First-principles data

When Ca4RhGa (C2/c) is calculated with r2SCAN (remark: metallic, and in good metals electrons carry most of the heat), the bulk over shear modulus is 2.32, the longitudinal sound speed is 3.86 km/s, the transverse sound speed is 2.02 km/s, the mean sound speed is 2.26 km/s, the Debye temperature is 220 K and the minimum lattice thermal conductivity is 0.47 W/(m K).
We ran r2SCAN+U on BaScPuO6 (P-31c) and found that its magnetisation is 0.078 T.
We ran r2SCAN on elpasolite Cs2NaLaF6 (Fm-3m) and found that its electron density of states mass is 19 m_e, its effective density of conduction states at 300 K is 2.1e+21 per cm³, its distance to the next conduction band is 0.00 eV, its hole mass is 21 m_e, its hole density of states mass is 42 m_e and its effective density of valence states at 300 K is 6.8e+21 per cm³.
When Sr2AgAu3 (Cm) is calculated with r2SCAN, the wavelength (dip in reflectance) is 710 nm and the reflectance (dip in reflectance) is 42 %.
We ran r2SCAN on TaNbNi2B2 (Amm2) and found that its bulk modulus is 264 GPa.
When C8H16FeN4Na2O4S2 (P21/c) is calculated with r2SCAN+rVV10, the energy of formation is -0.41 eV/atom.
When FeAgSb6 (C2/m) is calculated with r2SCAN+rVV10, the net moment is 0.09 μB/atom.
When SrCa2(TeO3)3 (P21) is calculated with r2SCAN, the volume is 17.7 Å³/atom.
When SrBi2 (P21/m) is calculated with r2SCAN+rVV10, the field gradient Vzz (Sr) is 1.70 ×10²¹ V/m², the field gradient's asymmetry (Sr) is 0.19, the quadrupole coupling size (Sr) is 12.5 MHz and the highest NQR line (Sr) is 2.08 MHz.
When CsLiBeCl4 (P21/m) is calculated with r2SCAN+rVV10, the mean electron mass is 0.42 m_e.
When Sc4InSnN2 (P-6m2) is calculated with r2SCAN, the resistivity times mean free path along worst axis is 75.9 ×10⁻¹⁶ Ω m².
We ran r2SCAN+rVV10 on Rb2SeI2Cl4 (I4/m) and found that its calculated least direct gap is 1.93 eV and its calculated band gap with spin-orbit coupling is 1.44 eV.
We ran r2SCAN on Mg5MnRh6 (Cmmm) and found that its log moment slope with log volume is 0.68 and its hydrostatic bulk modulus is 134 GPa.
When orthorhombic BaF2 (Pnma) is calculated with r2SCAN, the bulk modulus is 61 GPa. Measurements on it find a bulk modulus of 51 GPa (powder, X-ray diffraction in helium).
We ran r2SCAN on CsNaAg2Po2 (P-3m1) and found that its r2SCAN gap without the coupling is 0.38 eV.
We ran r2SCAN+U on Bi2ZnCoO6 (R3) and found that its elastic constant (C15) is 5.9 GPa.